DFT results

PBE run on trigonal WNb2 [P-3m1] finished: lowest optical phonon at the zone centre (negative if imaginary) = 144.9 cm⁻¹
LDA+U run on orthorhombic ZrTi3O8 [C222] finished: volume = 12 Å³/atom
PBE run on monoclinic ZrSi3O8 [Pm] finished: volume = 14 Å³/atom
rev-vdW-DF2 run on monoclinic WMoO6 [P21/m], ordered, space group P21/m, 33% unlike pairs finished: energy of formation = -2.1 eV/atom
PW91 run on monoclinic Cd4SSeTe2 [Pm] (remark: doubtful: the gap is so narrow that the bands may be inverted) finished: hole mass (harmonic mean over directions) = 0.460 m_e
vdW-DF-cx run on Pt8GeSi7 [Pm], -2.4% biaxial strain in the (001) plane finished: density of states within about 0.4 eV of the Fermi level = 0.259 states/eV per atom
PBE+D3(BJ) run on rhombohedral InSe, +1% [11-20] uniaxial strain finished: volume = 29 Å³/atom
PBEsol run on FePO4 [P6422] (remark: not the ground state) finished: net moment = 0.8 μB/atom
PBEsol run on tetragonal NaYSn2O6 [P4/mmm] finished: calculated band gap = 1.6 eV
PET-MAD-S 1.6 (machine-learned potential) run on TiTaAl2 [P3m1] finished: volume = 17 Å³/atom
PBE run on trigonal LaYO3 [P3m1], biaxially strained by +2.4% in the (0001) plane finished: volume = 16 Å³/atom
PBEsol run on LiBiBr4, two-dimensional (2D) nanosheet, -0.5% in-plane biaxial strain finished: electron affinity = 4.5 eV
Tersoff (force field) run on trigonal SiGe3 [P3m1], +1.5% equibiaxial strain in (0001), other strain components zero finished: energy relative to the unstrained cell = 6.162 meV/atom, mean in-plane stress, positive in tension = 2.906 GPa
MACE-MPA-0 (machine-learned potential) run on orthorhombic In3Ag5O4 [Cmmm] (remark: doubtful: it relaxed to a cell whose proportions differ from the given one's by over 8%) finished: volume = 18 Å³/atom
LDA+SOC run on TaS2, sheet, +2% biaxial strain in its plane finished: density of states within about 0.2 eV of the Fermi level = 0.737 states/eV per atom
PBE run on V5B2Si [I4/mcm], +2% uniaxial strain along [110] finished: volume = 11 Å³/atom; vs experiment: unstrained V5B2Si (I4/mcm): volume 11.38 Å³/atom (diffraction)
optB88-vdW run on D022 TaAl3 finished: volume = 16 Å³/atom; vs experiment: volume 15.75 Å³/atom (293 K, diffraction)
PBEsol run on tetragonal CuGaTe2 [P4/mmm] finished: density = 7.367 g/cm³, mean distance to the nearest neighbour = 2.769 Å, lattice constant a = 3.976 Å, lattice constant c = 5.538 Å, shortest distance from Cu to another atom = 2.769 Å; vs experiment: CuGaTe2 (chalcopyrite, I-42d): density 5.99 g/cm³
PBE run on orthorhombic Ba3Ti2SnO9 [Cmmm] finished: energy of formation = -2.8 eV/atom
MACE-MPA-0 (machine-learned potential) run on rhombohedral CuInSn2O6 [R3] finished: bulk modulus = 112 GPa
HSE06@PBE run on orthorhombic Nb2O5 [Cmmm] finished: calculated band gap = 3.4 eV; vs experiment: Nb2O5 (phase not stated): band gap 3.4 eV (n-type)
PET-MAD-S 1.6 (machine-learned potential) run on hexagonal CdHgPF [P-6m2] finished: energy of formation = -0.8 eV/atom
PBE run on hexagonal Ta3SnSe6 [P63/mcm], cell parameters taken from Ta3SnS6 finished: mean distance to the nearest neighbour = 2.588 Å, mean distance from the Se site to its 3 nearest neighbours = 2.577 Å
PBEsol run on ReMoO6 [Pmm2], -4.5% uniaxial strain along [010] finished: longest distance from Mo to its first shell of neighbours = 2.151 Å, mean transverse strain = 1.196 %
rev-vdW-DF2 run on rhombohedral PbHgS2 [R3m] (remark: doubtful) finished: mean electron mass = 0.25 m_e
r²SCAN0 run on Rb2SnF6 [Fm-3m] finished: calculated band gap = 9.2 eV
PBE run on orthorhombic GaAlNSb [Pmm2] finished: density = 5.093 g/cm³, mean distance to the nearest neighbour = 2.159 Å, lattice constant a = 3.295 Å, lattice constant b = 4.024 Å, lattice constant c = 5.716 Å, mean distance from the Sb site to its 4 nearest neighbours = 2.721 Å
PBEsol run on trigonal B2NP [P3m1], +2% [0001] uniaxial strain finished: energy relative to the unstrained cell = 6.736 meV/atom, uniaxial stress, positive in tension = 12.18 GPa
PBE run on trigonal Ti4In2NO [P-3m1] finished: density of states at the Fermi level = 0.718 states/eV per atom
LDA run on tetragonal BaSnO2 [P4mm] finished: elastic constant C33 = 64.54 GPa, elastic constant C44 = 44.13 GPa, Poisson's ratio (Hill average) = 0.296
PBE run on marcasite FeS2 [Pnnm], biaxially strained by +3% in the (001) plane finished: calculated band gap = 0.6 eV
HSE03 run on tetragonal Sr2TiMnO6 [P4/mmm] (remark: not the ground state) finished: net moment = 0.3 μB/atom